First-principles data

## Y2ZnSe4 in Fd-3m
r2SCAN+rVV10 results
density: 5.00 g/cm³
energy above competing phases: 47 meV/atom
cohesive energy: 4.78 eV/atom

## ZnMoN2 in P63/mmc, (0001) surface
r2SCAN results
remark: may be polar
surface energy: 2.09 J/m2

## YHf2Zr10C8O8 in C2/m
r2SCAN results
bulk modulus: 138 GPa

## Lu3GeV7WO24 in P1
HSE06 results
largest atomic moment: 0.74 μB
magnetisation: 0.00 T
lead of parallel spins over the best other order: -5 meV per magnetic atom

## perovskite YCrO3
r2SCAN+U results
volume: 10.9 Å³/atom

## (101) TaIr2AlSb2 surface in I-42d
r2SCAN+rVV10 results
surface energy: 1.80 J/m2

## Sc5CN4 in I4/m, interstitial He
r2SCAN results
binding energy of one added He atom: -3.19 eV
volume that one added He atom takes up: 5.1 Å³
change of the cell's net moment with one He atom added: 0.83 μB

## Ge3I4Br2 in P2_1/c
r2SCAN+D4 results
energy of formation: -0.38 eV/atom

## Heusler Co2HfAl
r2SCAN results
volume: 13.7 Å³/atom

## CsGdF4 in P21/m
HSE06 results
computed band gap: 8.62 eV

## Hg4Sc3Hf6N8 in P-3m1
r2SCAN results
volume: 14.3 Å³/atom

## CoSn in Pnma
r2SCAN results
largest atomic moment: 1.31 μB
magnetisation: 0.00 T
lead of parallel spins over the best other order: -54.1 meV per magnetic atom

## CrNiPt2 in P4/mmm
r2SCAN results
largest atomic moment: 2.97 μB
magnetisation: 0.83 T
size of the spin polarisation at Fermi level: 23 %
lead of parallel spins over the best other order: 13 meV per magnetic atom

## SrNiO2 in Pmmm
r2SCAN+U results
volume: 13.4 Å³/atom
observed: SrNiO2 (Cmcm): volume 14.34 Å³/atom (diffraction)

## Mg3W4Se4S4Cl6 in P-3
r2SCAN+rVV10 results
computed least direct gap: 1.78 eV

## Ti3BO in Pmn21, no spin
r2SCAN results
energy of formation: -1.55 eV/atom

## (0001) Ta6Au7C4 surface in R3m
r2SCAN results
adsorption energy of whole H2O in r2SCAN: -0.27 eV

## GdAg14Cd6GaSn6Te14Se14 in C2
r2SCAN+rVV10 results
energy of formation: -0.35 eV/atom

## Ba3Ga3Ge2NbO14 in P321
r2SCAN results
density: 5.32 g/cm³
energy above competing phases: -12 meV/atom
cohesive energy: 5.53 eV/atom

## CrMn11P23N in P1
r2SCAN results
density: 4.69 g/cm³
energy above competing phases: 89 meV/atom
cohesive energy: 3.75 eV/atom
states at Fermi level: 0.14 per eV per atom

## W3Sb2O12 in P63
r2SCAN+U+rVV10 results
computed band gap: 3.38 eV

## LiTaO2 in P6_3/mmc
HSEsol results
computed least direct gap: 2.73 eV
computed band gap with spin-orbit coupling: 2.49 eV
density: 9.86 g/cm³
energy above competing phases: -66 meV/atom

## Ag8Te in P4/nmm
r2SCAN+rVV10 results
net moment: 0.00 μB/atom

## TaFeIr2Al2 in P-3m1
r2SCAN, from the Fermi surface results
mean plasma frequency: 2.96 eV